Simulation summary

[MS2] half-Heusler MgAuSn: cell volume per atom = 22.0 Å3/atom [measured: volume 21.95 Å³/atom (diffraction)]
[LDA] In2Si3O9 (P63/mcm): cell volume per atom = 12.1 Å3/atom